{"compound": "GaSe", "space_group": "P-6m2", "system": "sheet, 1 layer", "method": "LDA", "ionization energy [eV]": 6.08, "measured": "GaSe (P-6m2): ionisation energy 5.4 eV (ultraviolet photoemission in ultrahigh vacuum)"}